Calculated properties

r2SCAN gives tetragonal Be6O8Si in I-42m, no. 121 a mean atomic volume of 7.5 A^3/atom.

HSE06 predicts that tetragonal AsMgNTh in P4/nmm, no. 129 has a theoretical band gap of 1.64 eV.

r2SCAN+U gives trigonal calcium metaniobate in P-3, no. 147 a net magnetic moment μ of 0.00 Bohr magnetons per atom.

r2SCAN, at 300 K with vibrations predicts that rhombohedral B2BeO4 in R-3, no. 148 has a r2SCAN volume at room temperature including vibrational effects of 7.19 A^3/atom.

r2SCAN gives rhombohedral Al5SiZn in R3m, no. 160 a formation energy of 0.10 eV per atom.

r2SCAN with spin-orbit coupling predicts that hexagonal AgLiSe in P63/mmc, no. 194 has an E_inv (r2SCAN, negative for inverted bands) of 0.34 eV.

HSE06 gives tetragonal magnesium bismuthide in I-42d, no. 122 a theoretical direct band gap of 0.93 eV.

r2SCAN gives Ti2Ag5C in P-3m1 a net magnetic moment μ of 0.00 Bohr magnetons per atom.

HSEsol gives LaGaN2 in P3121 a net magnetic moment μ of 0.00 Bohr magnetons per atom.

r2SCAN predicts that orthorhombic KNa2O4P in Pna21, no. 33 has a modulus of rigidity of 21 GPa and a Young's modulus of 54.8 GPa.

perturbation theory (r2SCAN) gives rhombohedral Au3InO6 in R-3m, no. 166 (temperature: 900, bands: hse06, carriers: electrons, doping: 19) an ε∞ used in AMSET of 5.3.

r2SCAN+rVV10 predicts that orthorhombic CH2B3N3 in Pmm2, no. 25 has a modulus of rigidity of 78 GPa and a Young's modulus of 191 GPa.

r2SCAN+U gives AgCuO2 in R-3m a mean atomic volume of 11.7 A^3/atom. Measurements on AgCuO2 (R-3m) find a volume of 12.39 Å³/atom (diffraction).

HSE06 with spin-orbit coupling gives rhombohedral germanium selenide a theoretical band gap of 0.59 eV. In the lab, GeSe (Pnma) shows a band gap of 1.2 eV (optical).

r2SCAN predicts that tetragonal O13Ru3Sr7 in P4/mmm, no. 123 has a B0 of 140 GPa.

r2SCAN gives tetragonal In2PS in P4/mmm, no. 123 a formation energy of -0.42 eV per atom.